Simulation summary

| Compound | Space group | Case | Functional | Result | measured |
|---|---|---|---|---|---|
| MoSiC2 | R3m | - | DFT (PBEsol) | mean atomic volume 11.5 Å^3/atom | - |
| Li8PbGeO8 | Amm2 | - | PBEsol+U | electron effective mass m* 0.62 m0 | - |
| L12 Pt3In | Pm-3m | - | r2SCAN meta-GGA | DOS within ~0.2 eV of EF 0.730 states/eV per atom; average Fermi velocity 4.099 10⁵ m/s; Hill-averaged shear modulus GH 71.10 GPa; Young's modulus E in the Hill approximation 192.6 GPa; elastic stiffness coefficient c11 287.8 GPa; elastic stiffness coefficient c12 186.8 GPa | - |
| L11 CoPt | R-3m | - | DFT (PBE) | DOS within ~0.2 eV of EF 1.010 states/eV per atom; average Fermi velocity 4.060 10⁵ m/s; spin polarisation in the vicinity of the Fermi level -63.40 %; largest local spin magnetic moment μ_spin 1.878 μ_B | CoPt (P4/mmm): ordered moment = 1.7 μB (for Co, on a powder) |
| Ge9Si | R3m | - | PET-OMat-S (machine-learned potential) | bulk elastic modulus 58 GPa | - |
| Cu2MgSiSe4 | P-3m1 | - | optB88-vdW | DOS within ~0.2 eV of EF 0.472 states/eV per atom | - |
| InGa3Al2N6 | Cm | +3% biaxial strain in the (010) plane | DFT (PBEsol) | electron effective mass m* 0.17 m0 | - |
| SbNb2VO10 | Pm | - | r2SCAN meta-GGA | ρ 4.678 g/cm^3; mean NN distance 1.861 angstrom; a-axis lattice constant 3.820 angstrom; b 3.756 angstrom; unit cell dimension c 12.84 angstrom; interaxial angle β in the conventional cell 92.88 degrees | - |